First-principles data

Compound; Space group; Case; Method; Remark; Result; observed
stannite-type Cu2GeHgTe4; -; at the lattice parameters of Cu2HgSnTe4; HSE; -; calculated lowest direct band-gap energy E_dir 0.204 eV; -
Al5P3Sb2; R3m, rhombohedral; under biaxial strain of -3% in the (10-10) plane; HISS+SOC; -; "calculated lowest direct band-gap energy E_dir 1.138 eV; strain energy Es 22.24 meV atom⁻¹; mean in-plane stress (negative in compression) -5.186 GPa"; -
OSrTeZn; P63mc, hexagonal; (10-10) biaxial strain, ε∥ = +1.5%, ε⊥ = 0; r²SCANh; -; calculated lowest direct band-gap energy E_dir 2.849 eV; -
InLiSSe; I212121, orthorhombic; uniaxially strained by -3% along [100]; DFT-LDA; -; calculated lowest direct band-gap energy E_dir 1.710 eV; -
tetradymite-type Bi2Te2Se; R-3m; +1.8% shear strain between [11-20] and [1-100]; rVV10; doubtful: the gap is so narrow that the bands may be crossed or inverted; calculated lowest direct band-gap energy E_dir 0.056 eV; unstrained Bi2Te2Se (kawazulite, rhombohedral tetradymite-type, R-3m): band gap = 0.3 eV (single crystal, 295 K, infrared reflectance with Kramers-Kronig analysis)
TiSi2C3; P3m1; -3% uniaxial strain along [0001], other dimensions held; B3PW91; -; calculated lowest direct band-gap energy E_dir 2.547 eV; -
CdHg2SeTe2; Imm2, orthorhombic; at 3 GPa; r²SCANh+SOC; -; calculated lowest direct band-gap energy E_dir 0.259 eV; -
Mo2S3Te; Pm, monoclinic; -; HSE06+D3(BJ); -; "calculated lowest direct band-gap energy E_dir 1.843 eV; Voigt–Reuss–Hill shear modulus 49.13 GPa; E_VRH 119.2 GPa; Poisson's ratio from the Hill-averaged bulk and shear moduli 0.213"; -